First-principles data

HSE06@PBE gives Sn3GeSi2N8 [Pm] (uniaxially strained by +2% along [001]) a calculated smallest direct gap of 2.178 eV.
PBE gives a sheet of Zn2NBr a calculated smallest direct gap of 0.612 eV.
GW (G₀W₀@PBE) gives B20 RuGe [P213] (remark: doubtful: the step to a band edge, which was taken from another method's bands, may not hold here) a calculated smallest direct gap of 0.340 eV. Measurements on it find a band gap of 0.15 eV (B20 cubic, ceramic, electrical resistivity).
PBE0@PBE gives LaLuAl2O6 [R32] ((0001) biaxial strain, ε = +2%) a calculated smallest direct gap of 7.312 eV.
HSE06 predicts that zinc-blende silicon carbide has a calculated smallest direct gap of 6.024 eV. Measurements on SiC (F-43m) find a smallest direct gap of 6.0 eV (cubic, 300 K).
TPSS predicts that PbFe2HfO6 [R3] has a calculated smallest direct gap of 1.058 eV.
GFN1-xTB (tight binding) gives Mo3WS8 [Imm2] ((010) biaxial strain, ε = +1%) (remark: doubtful: it relaxed to a cell whose proportions differ from the given one's by over 8%) a calculated smallest direct gap of 1.137 eV.
HSE06+D3(BJ)-ATM gives In3GaP4 [R3m] a calculated smallest direct gap of 1.372 eV. In experiments on In0.75Ga0.25P (P63mc), the band gap is 1.6 eV (nanostructure, 10 K, photoluminescence assigned to band-to-band emission).
HSE06@PBE gives Mo2Se3Te [P3m1] (uniaxially strained by -1.5% along [11-20]) a calculated smallest direct gap of 1.768 eV. Experimentally, Mo2Se3Te (alloy, P63/mmc) has an optical gap of 1.42 eV (1 layer, photoluminescence peak).
HSE06 predicts that Mg3CdO4 [Pm-3m] (-1.5% biaxial strain in the (111) plane, other dimensions held) has a calculated smallest direct gap of 4.722 eV.
GW (G₀W₀@PBE) gives tetragonal BaTiO3 [P4mm] a calculated smallest direct gap of 3.718 eV. In experiments on BaTiO3 (P4mm), the smallest direct gap is 3.05 eV (298 K, optical absorption).
HSE06@PBE predicts that InGaAl2N4 [I-4] (pressurized to 2.5 GPa) has a calculated smallest direct gap of 3.387 eV.
GW (G₀W₀@PBE) predicts that SrCd2As2 [P-3m1] has a calculated smallest direct gap of 0.727 eV.
r²SCAN+D3(BJ) predicts that GaB7N8 [Imm2] has a calculated smallest direct gap of 2.197 eV.
r2SCAN gives rutile nickel fluoride ((001) biaxial strain, ε = -0.8%) a calculated smallest direct gap of 3.117 eV. In the lab, unstrained NiF2 (P42/mnm) shows a band gap of 9.0 eV.
HSE06 gives cubic magnesium germanide a calculated smallest direct gap of 1.745 eV. As measured, Mg2Ge (Fm-3m) has a smallest direct gap of 1.64 eV (antifluorite, E0 transition at k = 0, tentative assignment, electroreflectance).